DFT results

N₄Nb₂TiZr (010) (C2/m) (4.7 Å thick film) was studied in PBE, where its work function φ equals 3.57 eV.

Within RPBE, CoNiRu (100) (P2₁/m) (8.7 Å thick film) is found to have a work function φ of 4.25 eV.

AlGaTi₂ (110) (Pmmm) (4.6 Å thick film) was studied in PBEsol+SOC, where its work function φ equals 4.41 eV.

The (110) surface of NiCu5 (P4/mmm) (7.1 Å film) was studied in PBEsol, where its work function φ equals 4.77 eV.

A freestanding sheet of graphite (C) (P6₃/mmc) (2 monolayers) was studied in r2SCAN (remark: doubtful), where its work function φ equals 4.31 eV. In experiments on C (graphene, P63/mmc), the work function is 4.6 eV (monolayer).

Pt₂Si₃ (0001) (P6₃/mmc) (18.0 Å thick film) was studied in PBE, where its work function φ equals 4.29 eV.

The (111) surface of Pd (Fm-3m) (4.5 Å film) was studied in PBEsol, where its work function φ equals 5.38 eV. Experiment gives the (111) surface of Pd (Fm-3m) a work function of 5.55 eV ((111) face).

hcp Cu (101̄1) (P6₃/mmc) (7.9 Å thick film) was studied in PBEsol+D3(BJ), where its work function φ equals 4.74 eV. Measurements on Cu (Fm-3m) find a work function of 4.4 eV (clean surface).

Within optB88-vdW, a freestanding sheet of S₄SnZr (P2/m) (5 monolayers) is found to have a work function φ of 6.63 eV.

Within rev-vdW-DF2, a sheet of CuSnO2 (P4mm) (2 layers) (remark: doubtful) is found to have a work function φ of 5.41 eV.

A neutral Ga-on-S antisite in a sheet of GaS (36-atom cell) was studied in PBE, where its work function φ equals 5.10 eV.

A freestanding sheet of NbSe₂ (P6₃/mmc) (2 monolayers) was studied in r2SCAN, where its work function φ equals 5.72 eV. In experiments on NbSe2 (P63/mmc), the work function is 5.9 eV.